Calculated properties

At the r²SCAN+rVV10 level, trigonal SrGeTeO₆ (No. 149) shows an enthalpy of formation of -2.05 eV per atom.

According to r²SCAN, the cubic PdNbTi₂(210) surface (No. 225) has a WF of 3.77 eV.

According to a search for hops corrected in HSE06 (with a learned potential, which alone relaxed some or all structures), cubic SiO₂ (No. 227) has a HSE06 migration barrier of interstitial Cu along the lowest-energy path of 0.489 eV.

According to r²SCAN, orthorhombic Lu₂EuO₄ (No. 62) has an elongation of the crystal's equilibrium form of 1.094, a flatness of the equilibrium crystal shape of 1.07, a dominant facet family's share of the equilibrium crystal shape (ECS) area of 27 %, a weighted surface energy γ̄ (Wulff shape) of 1.25 J/m^2 and a formation energy E_f of 5 nm NPs of -3.483 eV per atom.

According to r²SCAN, Cu2MoO4 (P-1) (no spin) has an enthalpy of formation of -1.38 eV per atom.

At the r²SCAN level, the cubic InTi₃B(100) surface (No. 221) shows a surface energy γ of 2.01 J/m^2.

At the r²SCAN level, the rhombohedral Ga₂RhFe₄(101̄7) surface (No. 166) shows a WF of 4.68 eV.

At the r²SCAN level, orthorhombic Dy₂BaTe₄ (No. 62) shows a G of 22 GPa and a tensile modulus of 57 GPa.

According to r²SCAN, Na at an interstitial site (Naᵢ) in monoclinic Al₆MgO₁₀ (No. 8) (remark: may include the filling of a band) has a binding energy for single-Na insertion of -1.51 eV and a single-Na insertion potential of -1.51 V.

At the r²SCAN, against HSE06's band edges level, a substitutional B impurity at the Ge site (BGe) in monoclinic Sn₃GeO₅ (No. 4) shows a depth of the donor charge transition level from the CBM of 2.16 eV, an acceptor transition level relative to the valence band maximum of 0.35 eV and a deepest defect level measured from the nearest band edge of 0.35 eV.

In experiments on InSe (P63/mmc), the band gap is 1.34 eV (as the energy of the lowest free exciton, at 17 K, by optical absorption, on a single crystal). At the LDA level, β-InSe (No. 194) shows a calculated electronic band gap of 0.28 eV.

At the RPBE level, the orthorhombic Cu₄SrSi(110) surface (No. 65) (slab: large) shows a S adsorption energy (RPBE) of -2.39 eV.

Measurements on HgSe (sphalerite, F-43m) find a formation enthalpy of -58.6 kJ/mol. At the r²SCAN+rVV10 level, rock-salt HgSe (Fm-3m) (no spin) shows an enthalpy of formation of -0.14 eV per atom.

At the r²SCAN level, the tetragonal AuPd₂Mg(112) surface (No. 139) shows a surface energy γ of 1.43 J/m^2.

At the r²SCAN level, the hexagonal GaCo₃Nb₂(0001) surface (No. 194) shows a surface energy γ of 2.39 J/m^2.

At the r²SCAN level, the monoclinic Nb₆C₅(131) surface (No. 12) shows a r2SCAN E_ads(H₂O, molecular) of -0.67 eV.

According to r²SCAN+rVV10, the orthorhombic AuCa(101) surface (No. 63) has a WF of 3.04 eV.

According to r²SCAN+rVV10, monoclinic TcSn₇Ag₁₆Se₁₆S₈ (No. 6) has a G of 10 GPa and a tensile modulus of 29 GPa.

At the r²SCAN+U level, trigonal V₂Al₄O₉ (No. 165) shows a ρ_calc of 4.31 g/cm³ and an E_hull (compound itself excluded from the hull) of 36 meV per atom.

According to r²SCAN+rVV10, Sr2BiRuO6 (C2/m) has a G of 38 GPa and a tensile modulus of 105 GPa.

At the r²SCAN level, the hexagonal Ga₃CuTa₂(213̄0) surface (No. 194) shows a surface energy γ of 1.82 J/m^2.

According to an optimally tuned hybrid, β-Al2TiO5 (Cmcm) has a calculated electronic band gap of 5.77 eV.

At the r²SCAN level, orthorhombic AgSbSe (No. 62) shows a minimum swap energy ΔE_swap over pairs of unlike atoms of 1.33 eV.

At the r²SCAN level, the (210) surface of Zn2Ge3O8 (P4332) shows a surface energy γ of 1.17 J/m^2.